DFT results

In experiments on ZnTe (F-43m), the electron mass is 0.13 m_e. At the PBE+D3 level, zinc telluride (ZnTe) (F-43m, no. 216) shows an effective mass of electrons of 0.09 m_0.

According to PET-OMat-S (machine-learned potential), PdRuGe (F-43m, no. 216) has a lowest optical-branch frequency at the BZ center (negative for an imaginary mode) of 187.7 cm^-1.